Calculated properties

When AuInSn2 (P-6m2, no. 187) is calculated with WC (remark: doubtful), the D(E) averaged from about 0.2 eV below to about 0.2 eV above EF is 0.416 states/eV per atom. When AuAlS3 (Cc) is calculated with PET-MAD-S 1.6 (machine-learned potential), the enthalpy of formation is -0.53 eV atom⁻¹. When La3YO6 (Pm, no. 6) is calculated with DFT-PBEsol, the me* is 1.23 m0. When V2WNb2C5 (R-3m, no. 166) is calculated with DFT-PBEsol, the length of lattice vector a is 3.050 angstrom, the c-axis lattice parameter is 37.13 angstrom, the theoretical density is 8.850 g/cm3, the average nearest-neighbor distance is 2.137 angstrom, the minimum first-shell coordination distance d_min of C is 2.099 angstrom and the longest center-to-vertex distance in the C coordination polyhedron is 2.210 angstrom. When Hf3ZrO8 (P1, no. 1) (-1.5% equibiaxial strain in (001)) is calculated with DFT (r2SCAN), the cell volume per atom is 10.9 Å^3/atom. We ran PET-OMat-S (machine-learned potential) on BaSi2 (P4332) and found that its cell volume per atom is 25.9 Å^3/atom. Experimentally, BaSi2 (P-3m1) has a volume of 25.20 Å³/atom (diffraction). When MnP-type PtSi is calculated with DFT-PBE, the bulk modulus is 175 GPa. When Hf2Al3C4 (P6_3/mmc, no. 194) ([0001], [1-100] shear strain component = +5.4%) is calculated with DFT-PBEsol, the D(E) averaged from about 0.4 eV below to about 0.4 eV above EF is 0.101 states/eV per atom, the strain energy is 18.52 meV atom⁻¹ and the shearing stress (τ) is 9.482 GPa.